Calculated properties

| compound | symmetry | system | functional | result | experiment |
|---|---|---|---|---|---|
| IrSi(010) | #14 | d_slab = 15.9 Å | HSE06 | workfunction 4.8 eV | IrSi (Pnma): work function = 5.08 eV (photoemission in UHV) |
| ordered CdSiAs0.5P1.5 | #5 | - | PET-OMAD-S (machine-learned potential) | B0 77 GPa | - |
| TiPd2Zn3(110) | #99 | d_slab = 6.7 Å | r2SCAN | total magnetic moment per atom 0.1 μB/atom | - |
| HfIr8(110) | #139 | d_slab = 11.6 Å | r2SCAN | average DOS within approximately ±0.2 eV of the Fermi level 1.241 states/eV per atom | - |
| HfNbInC | #164 | point defect Nb(i) (q = 0), 32-site supercell, all Δμ = 0 relative to the elemental phases | r2SCAN | formation energy E_f 5.2 eV | - |
| K2TlBr3(010) | #71 | d_slab = 16.3 Å | SCAN | electron affinity χ 1.8 eV | - |
| ordered Sn0.1Si0.9 | #82 | - | DD-r2SCANH | theoretical maximum gap around the Fermi energy 1.081 eV; theoretical HOMO-LUMO energy gap ΔEHL 1.081 eV | - |
| RuPdGa2 | #225 | point defect Pd(Ga) (q = 0), 32-atom supercell | r2SCAN | average DOS within approximately ±0.4 eV of the Fermi level 0.357 states/eV per atom | - |
| Y2CuAl3 | P3m1 | (11-20) surface, 8.9 Å film | HSE06 | workfunction 3.9 eV | - |
| NbFePd14 | P4/mmm | neutral Pd vacancy (site 3 of 5), 32-atom cell, from the pure elements | SevenNet-0 (machine-learned potential) | formation energy E_f 1.0 eV | - |
| CrRu2Co | P4/mmm | neutral B interstitial, 32-atom cell | PBEsol | average DOS within approximately ±0.4 eV of the Fermi level 1.056 states/eV per atom; max. atomic spin moment ms 0.000 Bohr magnetons | - |
| BaYMn4P4 | #123 | - | HSE06 | average DOS within approximately ±0.4 eV of the Fermi level 0.373 states/eV per atom; spin polarization around the Fermi energy -19.38 %; max. atomic spin moment ms 3.545 Bohr magnetons | - |